DFT results

Task: estimate the CHGNet 0.3.0 (machine-learned potential) result for monoclinic Zn₂As₂O₇ (space group C2/m) (-1% uniaxial strain along [010]).
Answer: energy relative to the unstrained cell 0.257 meV/atom and uniaxial stress, positive in tension -0.669 GPa

Task: estimate the CHGNet 0.3.0 (machine-learned potential) result for tetragonal WO3 (space group P4/ncc) (-3% uniaxial strain along [110]).
Answer: volume 13.9 Å³ per atom
Experimentally, unstrained WO3 (P4/ncc) has a volume of 13.74 Å³/atom (diffraction).

Task: estimate the r²SCAN result for trigonal CSi₃ (space group P3m1).
Answer: density of states within about 0.2 eV of the Fermi level 0.148 states/eV per atom

Task: estimate the HSE03 result for monoclinic TaVSe₅ (space group Pm) (+1% biaxial strain in the (001) plane).
Answer: calculated smallest direct gap 0.800 eV

Task: estimate the PBEsol result for trigonal CuFeSe₂ (space group P3m1) (+0.75% biaxial strain in the (0001) plane).
Answer: net moment 0.94 μB per atom

Q: What does PBEsol give for monoclinic Li₂TaNbO₆ (space group C2) (+1% biaxial strain in the (100) plane)?
A: The volume is 12.1 Å³ per atom.

Q: What does LDA give for orthorhombic In₃Sb₂As (space group C222)?
A: The energy of formation is -0.13 eV per atom.

Task: estimate the rVV10 result for rhombohedral SnCdSeTe (space group R3m).
Answer: calculated band gap 0.00 eV

Q: What does PBE+U give for FeInF5 (space group Cmcm)?
A: The lattice constant a is 4.036 Å, the lattice constant b is 10.57 Å and the lattice constant c is 10.29 Å.

Q: What does PBEsol give for a sheet of Sb6STe8 (+1.6% biaxial strain in its plane)?
A: The ionization potential is 5.03 eV.

Task: estimate the r²SCAN result for rhombohedral TiMg (space group R-3m).
Answer: density of states within about 0.2 eV of the Fermi level 0.740 states/eV per atom

Task: estimate the PBEsol result for trigonal Si₆O (space group P-31c).
Answer: volume 13.0 Å³ per atom